Computed values

PBE0@PBE run on Al₃Ga₃NP₅ [Cm], +3% uniaxial strain along [010], other dimensions held finished: calculated smallest direct gap = 1.264 eV
GGA-PBE run on VP₂O₇ [P2₁], +2.4% biaxial strain in the (100) plane finished: magnetic moment = 0.10 μB/atom
r²SCAN run on cinnabar-type mercuric telluride, +0.5% biaxial strain in the (0001) plane finished: volume = 33.0 Å³/atom [lab value: unstrained HgTe (F-43m): volume 33.50 Å³/atom (diffraction)]
PW91 run on ordered Na₀.₇₅Li₀.₂₅I [P-43m] finished: lowest optical phonon at the zone centre (negative if imaginary) = -27.85 cm⁻¹
GGA-PBEsol run on wurtzite MgO [P63mc] finished: lattice constant a = 3.301 Å, lattice constant c = 5.016 Å, density = 2.828 g/cm³, mean distance to the nearest neighbour = 1.974 Å, shortest distance from Mg to its first shell of neighbours = 1.974 Å, longest distance from Mg to its first shell of neighbours = 1.992 Å [lab value: MgO (periclase, Fm-3m): density 3.6 g/cm³ (298 K)]
SevenNet-0 (machine-learned potential) run on SnInAg₇Au [Pm], +1.6% uniaxial strain along [001] finished: volume = 19.5 Å³/atom
GGA-PBEsol run on MgGeN2 [R3m], +1.5% biaxial strain in the (0001) plane finished: energy relative to the unstrained cell = 5.356 meV/atom, mean in-plane stress, positive in tension = 4.723 GPa
MACE-MPA-0 (machine-learned potential) run on W3GeSi5 [Fmm2], -2% uniaxial strain along [001] finished: energy relative to the unstrained cell = 9.729 meV/atom, uniaxial stress, positive in tension = -11.40 GPa
r²SCAN run on ordered Ta₀.₅Nb₀.₅N [C2/m], -0.8% uniaxial strain along [100] finished: longest distance from N to its first shell of neighbours = 2.365 Å, mean transverse strain = 0.268 %
revPBE run on PtPdS₂ [P-3m1] finished: formation energy = -0.02 eV/atom
GGA-PBEsol run on Sn₇Si₅ [P3m1], -1% biaxial strain in the (0001) plane (remark: doubtful) finished: energy relative to the unstrained cell = 1.803 meV/atom
MACE-MPA-0 (machine-learned potential) run on Sn₂Ag₅Pd [Pmm2], +1% biaxial strain in the (100) plane finished: energy relative to the unstrained cell = 1.098 meV/atom, mean in-plane stress, positive in tension = 0.915 GPa
LAK run on HfPt2NiSi4 [Pm] (remark: doubtful: it includes the strain energy of another functional's geometry) finished: formation energy = -0.41 eV/atom
HSE06@PBE run on Al₂YLuO₆ [P4/mmm] finished: calculated smallest direct gap = 5.516 eV
GGA-PBE run on TiO2-II [Pbcn] finished: formation energy = -3.02 eV/atom [lab value: TiO2 (phase not stated): formation enthalpy -3.264 eV/atom (298 K)]
HSE run on HgSrF₃ [R3c] finished: calculated band gap = 0.00 eV
GGA-PBEsol run on ordered SrZr₀.₅Ti₀.₅O₃ [I4/m] (remark: doubtful) finished: lattice constant c = 8.085 Å, mean distance from the Zr site to its 6 nearest neighbours = 2.078 Å
WC run on Bi₂PbSe₄, two-dimensional crystal, +2% uniaxial strain in its plane, at right angles to a shortest lattice vector finished: electron affinity = 5.21 eV
GGA-PBE run on SnCdSi₂O₇ [C2], -1.5% biaxial strain in the (001) plane finished: lattice constant a = 6.753 Å, lattice constant b = 8.510 Å, lattice constant c = 4.779 Å, density = 4.937 g/cm³, mean distance to the nearest neighbour = 1.729 Å, shortest distance from Sn to its first shell of neighbours = 2.057 Å
rSCAN run on cubic cesium lead tribromide, +2.4% uniaxial strain along [110] finished: electron effective mass = 0.25 m_e
GGA-PBEsol run on Zn₂NiO₃ [Cm] (remark: not the ground state) finished: magnetic moment = 0.00 μB/atom
r2SCAN+rVV10 run on ordered Sn₀.₅Ge₀.₅Se [P4mm] finished: calculated smallest direct gap = 0.533 eV
GGA-PBE run on ordered Sn₀.₅Si₀.₅O₂ [Cmmm] finished: elastic Debye temperature = 706.3 K
GLLB-SC run on BiSbTe₃, two-dimensional crystal finished: electron effective mass = 0.11 m_e
HSE06@PBE run on Al₃P₂As [Imm2], -0.75% uniaxial strain along [001] finished: calculated smallest direct gap = 2.276 eV
GGA-PBE run on PbCs₂F₆ [Fm-3m] finished: Poisson's ratio (Hill average) = 0.335, longitudinal speed of sound in a polycrystal = 1.957 km/s, transverse speed of sound in a polycrystal = 0.976 km/s, elastic Debye temperature = 113.5 K
PET-MAD-S 1.6+D3(BJ) (machine-learned potential) run on ordered WS₀.₂₅Se₁.₇₅ [P3m1], +3.6% uniaxial strain along [1-100] finished: energy relative to the unstrained cell = 14.81 meV/atom, uniaxial stress, positive in tension = 6.265 GPa
PET-MAD-S 1.6 (machine-learned potential) run on YB₆ (yttrium hexaboride) [Pm-3m] (remark: without LO-TO splitting) finished: highest zone-center phonon = 1376 cm-1
SevenNet-0 (machine-learned potential) run on YAl2Si2 [P-3m1], at 6 GPa finished: volume = 18.9 Å³/atom [lab value: YAl2Si2 (P-3m1) at ambient pressure: volume 20.06 Å³/atom (diffraction)]
GGA-PBEsol run on GaLuO₃ [P6₃/mmc], -2.4% uniaxial strain along [1-100] finished: lowest optical phonon at the zone centre (negative if imaginary) = 71.72 cm⁻¹
MACE-MPA-0 (machine-learned potential) run on Hf2MoN3 [I4/mmm] finished: volume = 11.3 Å³/atom
PET-OMat-S (machine-learned potential) run on Ru₃Ta₃P₂ [Pm] (remark: doubtful: it relaxed to a cell whose proportions differ from the given one's by over 8%) finished: shear modulus (Hill average) = 72.52 GPa, Young's modulus (Hill average) = 194.6 GPa, Poisson's ratio (Hill average) = 0.342, longitudinal speed of sound in a polycrystal = 4.979 km/s, transverse speed of sound in a polycrystal = 2.441 km/s, elastic Debye temperature = 327.4 K